- YAgO2 (P-6m2), started as P-6m2: WC (remark: doubtful) D(E) averaged from about 0.2 eV below to about 0.2 eV above E_F 0.119 states/eV per atom
- trigonal TiS2 (P-3m1, no. 164), biaxially strained by +2.4% in the (0001) plane: PBE+D2 average volume per atom 19.9 A^3/atom; vs experimental value: unstrained TiS2 (P-3m1): volume 19.14 Å³/atom (diffraction)
- monoclinic Mo2CoNi (P2/m, no. 10), with the lattice vectors of Fe2CoNi: PBEsol D(E) averaged from about 0.2 eV below to about 0.2 eV above E_F 1.089 states/eV per atom, mean magnitude of the group velocity on the Fermi surface 2.969 10⁵ m/s
- cubic EuOs4Sb12 (Im-3, no. 204), +1% uniaxial deformation along [111]: CHGNet 0.3.0 (machine-learned potential) E(ε) − E(0) 0.007 meV per atom, uniaxial tensile stress (negative in compression) 0.030 GPa
- cubic RhSi (P213, no. 198): r2SCAN (remark: without LO-TO splitting) highest optical phonon frequency at Γ 359 cm⁻¹
- trigonal HfSnS2Se2 (P3m1, no. 156), biaxially strained by -1.2% in the (0001) plane: PBE+D3(BJ) E(ε) − E(0) 3.379 meV per atom, average in-plane stress (tensile positive) -1.852 GPa
- TiNbGe4 (F222): r2SCAN D(E) averaged from about 0.2 eV below to about 0.2 eV above E_F 0.340 states/eV per atom
- CrCo2Si (Fm-3m): vdW-DF-cx D(E) averaged from about 0.2 eV below to about 0.2 eV above E_F 0.581 states/eV per atom, mean magnitude of the group velocity on the Fermi surface 1.789 10⁵ m/s, spin polarisation of the electronic states near the Fermi level 96.40 %, maximum site-projected spin moment 2.006 μB
- Cd5S2SeTe2 (I-4m2): PET-OMAD-S (machine-learned potential) (remark: without LO-TO splitting) highest optical phonon frequency at Γ 258 cm⁻¹
- orthorhombic Pb2ZrHfO6 (Amm2, no. 38): PBE ΔE_f -2.54 eV per atom
- CrO3 (Ama2): PBE+rVV10L computed VBM–CBM gap 1.99 eV; vs experimental value: optical gap 2.0 eV (crystalline)
- orthorhombic Y3TaO7 (C2221, no. 20), biaxially strained by -1.5% in the (001) plane: PBEsol computed VBM–CBM gap 3.48 eV
- TiSeTe, atomically thin sheet, with the lattice vectors of MoSeTe: WC D(E) averaged from about 0.2 eV below to about 0.2 eV above E_F 0.830 states/eV per atom
- monoclinic Al4PAs2Sb (Pm, no. 6), +1.6% uniaxial deformation along [001]: LDA average volume per atom 23.3 A^3/atom
- GeSi5N8 (Pm), -4.5% biaxial strain in the (001) plane, other dimensions held: GFN1-xTB (tight binding) m_e* 0.75 m₀
- Ba2TiZrO6 (P4/mmm): SevenNet-l3i5 (machine-learned potential) ΔE_f -3.15 eV per atom
- cubic PbSbO3 (Fm-3m, no. 225): PBEsol average volume per atom 14.6 A^3/atom
- Pb2STe (C2/m): PBE hole effective mass (harmonic mean over directions) 0.344 m₀
- tetragonal EuPb3 (P4/mmm, no. 123): PBEsol average volume per atom 28.5 A^3/atom; vs experimental value: EuPb3 (Pm-3m): volume 29.74 Å³/atom (diffraction)
- hexagonal ordered Ge1.5Si1.5N4 (P-6, no. 174), under biaxial strain of +2% in the (0001) plane, other dimensions fixed: PBE mean distance to the closest neighbouring atom 1.798 angstrom, distance from nitrogen to the closest atom in its first coordination shell 1.768 angstrom, maximum first-shell bond length around nitrogen 1.902 angstrom
- cubic perovskite CsCdF3 (Pm-3m), +2% biaxial strain in the (001) plane: PBEsol lowest zone-centre optic mode frequency (negative when imaginary) 71.94 cm⁻¹
- tetragonal Ba2InNbO6 (P4/mmm, no. 123), biaxially strained by -0.5% in the (001) plane: PBE computed VBM–CBM gap 0.23 eV
- monoclinic ordered Hf0.25Ti0.75Si (Pm, no. 6), biaxially strained by +3% in the (001) plane: r2SCAN average volume per atom 15.9 A^3/atom
- hcp Co (P63/mmc), +0.8% biaxial strain in the (0001) plane: WC D(E) averaged from about 0.2 eV below to about 0.2 eV above E_F 0.823 states/eV per atom, spin polarisation of the electronic states near the Fermi level -62.79 %, maximum site-projected spin moment 1.602 μB; vs experimental value: unstrained Co (P63/mmc): ordered moment 1.72 μB (for Co, 0 K, neutron diffraction)
- orthorhombic ordered ZnSe0.6Te0.4 (Imm2, no. 44), +1% uniaxial deformation along [001]: Stillinger-Weber (force field) E(ε) − E(0) 0.499 meV per atom, uniaxial tensile stress (negative in compression) 0.649 GPa
- trigonal ordered Ga0.5Al0.5N (P3m1, no. 156), under biaxial strain of +3% in the (0001) plane, other dimensions fixed: PBEsol computed E_g^dir 2.382 eV
- L21 LaAu2In: LDA computed VBM–CBM gap 0.00 eV
- CsCl-type TlBr (Pm-3m, no. 221): r2SCAN computed VBM–CBM gap 2.33 eV; vs experimental value: band gap 2.7 eV
- HfTiO4 (I-4m2): PBEsol lowest zone-centre optic mode frequency (negative when imaginary) -102.0 cm⁻¹, average electronic part of the relative permittivity 5.412, directionally averaged long-wavelength refractive index 2.326, signed birefringence (n_ε − n_ω) -0.143; vs experimental value: HfTiO4 (orthorhombic, Pbcn): refractive index 2.08 (film, at 550 nm, as deposited, XPS Hf:Ti 0.48:0.52)
- tetragonal CdSbScS4 (I-4, no. 82): PET-OMAD-S (machine-learned potential) ΔE_f -0.71 eV per atom
- hexagonal GaBNAs (P-6m2, no. 187): PET-OMAD-S+D3(BJ) (machine-learned potential) lowest zone-centre optic mode frequency (negative when imaginary) -31.86 cm⁻¹
- CuInNF (P3m1): HSEsol (remark: doubtful: the step to a band edge, which was taken from another method's bands, may not hold here) computed VBM–CBM gap 1.06 eV